nickel gallium sulfide in P-3m1 by Boltzmann equation in r2SCAN+rVV10 -> coherence fraction κ<sub>C</sub>/(κ<sub>P</sub> + κ<sub>C</sub>) at 300 K from r2SCAN BTE calculations 0.00 %, average frequency-normalised phonon broadening at 300 K from r2SCAN including dispersion interactions 0.8 %
Mg<sub>2</sub>HfN<sub>2</sub> in P6<sub>3</sub>mc, spin-orbit: if heavy by the Boltzmann equation for a metal (on r2SCAN's electron-phonon coupling, with PBEsol's spin-orbit correction) -> electron-phonon resistivity ρ<sub>e</sub>-ph at T = 300 K 18.40 uOhm cm, electrical resistivity due to phonon scattering at 300 K in the direction of highest conductivity (r²SCAN plus any spin-orbit coupling correction) 13.15 uOhm cm, resistivity anisotropy ρ<sub>max</sub>/ρ<sub>min</sub> (r2SCAN, with any spin-orbit correction) 6.96, electron MFP at 300 K (r²SCAN, incl. SOC correction if any) 17.5 nm, Drude relaxation time at 300 K (r2SCAN, with any spin-orbit correction) 24.1 fs, line resistivity at 8 nm linewidth and 300 K (square cross-section, r2SCAN with any spin-orbit coupling correction) 27.2 uOhm cm
orthorhombic copper(II) tantalate in Pmmm, temperature: 300 by r2SCAN+U (remark: without scattering by spins) -> average lattice thermal conductivity of the isotopically pure crystal at 300 K (BTE, r2SCAN+U) 9.58 W/(m K)
Ba<sub>3</sub>Al<sub>2</sub>Bi<sub>4</sub> in C2/c, temperature: 900, bands: hse06, carriers: holes, doping: 19 by AMSET without the carriers' screening of phonons (r2SCAN's bands fitted to HSE06's, with spin-orbit coupling) -> p-type carrier mobility at 900 K computed with AMSET 33 cm2/V·s, μ<sub>h</sub> (AMSET, 900 K, second-best axis) 22 cm2/V·s, Fröhlich scattering fraction for holes in the impurity-free crystal at 900 K 97 %, polar optical phonon scattering rate of holes in the pure crystal at 900 K 167.0 per ps, hole mobility at p = 10¹⁹ cm⁻³ and 900 K (AMSET) 29 cm2/V·s, hole conductivity σ<sub>p</sub> from AMSET (10¹⁹ holes/cm³, 900 K) 54 S/cm
tantalum monocarbide in P6<sub>3</sub>/mmc by r2SCAN+rVV10 -> atomic volume 11 Å³ per atom; vs experiment: TaC (Fm-3m): volume = 11.04 Å³/atom (diffraction)
ruthenium oxide in P4<sub>2</sub>/mnm by hybrid DFT (HSE06) -> calculated E<sub>g</sub> 0.6 eV; vs experiment: band gap = 0 eV (rutile, metallic, no gap)
CuAlO2 in P63/mmc by r2SCAN+U -> calculated density 5.12 g/cc, decomposition energy (negative if stable) -43 meV/atom; vs experiment: CuAlO2 (rhombohedral, R-3m): density = 5.104 g/cm³ (X-ray)
MoBO3 in R-3c, (10-14) surface by DFT (r2SCAN) -> VBM depth below vacuum 4.6 eV